DFT results

With SevenNet-l3i5 (machine-learned potential), we obtain for Ba4Ti3O10 in Cmce (-1.5% uniaxial strain along [010]) an E_strain of 1.734 meV atom⁻¹ and a σ_uniaxial (tensile > 0) of -2.604 GPa. As measured, S (Fddd) has a highest zone-centre phonon of 477 cm⁻¹ (the highest of the modes with A_g symmetry, below 20 K, by vibrational spectroscopy). With PBE+D3(BJ), we obtain for S in P3221 (remark: without LO-TO splitting) a top zone-centre optical mode of 464 1/cm. With DFT-PBEsol, we obtain for Sr2Ca2As2O in Cmm2, #35 ((100) plane strained biaxially by +2%) a me* of 0.28 m₀. Calculations on Sr3HfTi2O9 in Cmmm, #65 with MACE-MPA-0 (machine-learned potential) yield a ΔEf of -3.36 eV per atom. When SiC (4H, P63mc) is measured, the hole mass is 1 m_e (300 K). Calculations on 15R-carborundum with GFN1-xTB (tight binding) yield a hole effective mass (harmonic mean over directions) of 1.012 m₀. Calculations on Ti6ZnSn in P-6m2, #187 with DFT-PBE yield a lowest ω_opt(Γ) (< 0 if imaginary) of 114.0 1/cm. Experiment gives NaTaO3 (Pm-3m) a volume of 12.15 Å³/atom (diffraction). Calculations on cubic sodium metatantalate with DFT-r2SCAN yield a cell volume per atom of 12.3 A^3/atom. Experiment gives CoAl2O4 (Fd-3m) a band gap of 3.9 eV (powder, nanostructure, diffuse reflectance). Calculations on cobalt(II) aluminate in Fd-3m, #227 ((001) plane strained biaxially by +2.4%) with DFT-HSE06 yield a calculated band-gap energy of 5.01 eV.